DFT results

| Compound | Space group | System | Method | Remark | Result | experimental value |
|---|---|---|---|---|---|---|
| HfTaC2 | R-3m | - | r2SCAN | - | density of states within about 0.2 eV of the Fermi level 0.266 states/eV per atom; mean Fermi velocity 7.873 10⁵ m/s | - |
| YAlN₂ | P6̄m2, #187 | - | LDA | - | hole mass (harmonic mean over directions) 0.262 m_e | - |
| PbCdSeTe | R3m, #160 | -1.2% equibiaxial strain in (101̄0) | PBE | - | energy relative to the unstrained cell 1.991 meV/atom; mean in-plane stress, positive in tension -0.863 GPa | - |
| calcite-type NaNO₃ | - | under 2 GPa | PBEsol | - | lattice constant a 5.061 Å; lattice constant c 15.77 Å; density 2.421 g/cm³; mean distance to the nearest neighbour 1.475 Å; shortest distance from O to its first shell of neighbours 1.259 Å; longest distance from O to its first shell of neighbours 1.259 Å | NaNO3 (R-3c) at ambient pressure: density 2260 kg/m³ (solid); NaNO3 (soda niter (calcite type), R-3c) at ambient pressure: a = 5.07, c = 16.829 Å (298 K, X-ray diffraction) |
| wurtzite GaSb | P63mc | - | PBEsol | - | volume 29 Å³/atom | - |
| Pb₆SeTe₅ | P2/m, #10 | [100]–[001] shear strain: +3% | PBEsol | - | computed band gap 0.3 eV | - |
| Bi₂Te₂Se | R3m, #160 | -0.8% strain applied along the [11̄00] axis | PBE+D3(BJ) | - | hole mass (harmonic mean over directions) 0.099 m_e; energy relative to the unstrained cell 0.332 meV/atom; uniaxial stress, positive in tension -0.411 GPa | - |
| TaNb3N4 | Pmm2 | -3% biaxial strain in the (001) plane | PBE | - | density of states within about 0.2 eV of the Fermi level 0.195 states/eV per atom; mean in-plane stress, positive in tension -21.95 GPa | - |
| GaAlO3 | R32 | +1% biaxial strain in the (0001) plane | HSE06@PBE | - | computed smallest direct gap 5.688 eV | GaAlO3 (alloy, R-3c): band gap 6.45 eV (film, XPS energy-loss onset) |
| TaTi₂VO₈ | Cm, #8 | - | PBE | - | largest spin moment on one atom 1.903 μB | - |
| TaNb₃VN₅ | Cm, #8 | -3.6% equibiaxial strain in (001) | PET-OMat-S (machine-learned potential) | - | energy relative to the unstrained cell 63.82 meV/atom; mean in-plane stress, positive in tension -28.42 GPa | - |
| wurtzite AlP | P63mc | at 1 GPa | PBE+D3 | - | static permittivity 10 | AlP (F-43m) at ambient pressure: static permittivity 9.8 (compilation) |
| Ta₂O₅ | Cmmm, #65 | +2% strain applied along the [010] axis | CHGNet 0.3.0 (machine-learned potential) | without LO-TO splitting | top optical phonon 813 cm-1 | - |
| Ta2Nb2AsBi3 | C2 | -2% biaxial strain in the (001) plane | LDA | - | lattice constant a 5.113 Å; lattice constant b 11.96 Å; lattice constant c 5.252 Å; density 12.92 g/cm³; mean distance to the nearest neighbour 2.671 Å; shortest distance from Bi to its first shell of neighbours 2.705 Å | - |
| cubic TiF₃ | - | - | PBE | - | volume 15 Å³/atom | TiF3 (R-3c): volume 14.53 Å³/atom (diffraction) |
| PtNiSi₂ | Pmc2₁, #26 | -3.6% strain applied along the [010] axis | PET-OMAD-S (machine-learned potential) | - | energy relative to the unstrained cell 8.715 meV/atom; uniaxial stress, positive in tension -5.858 GPa | - |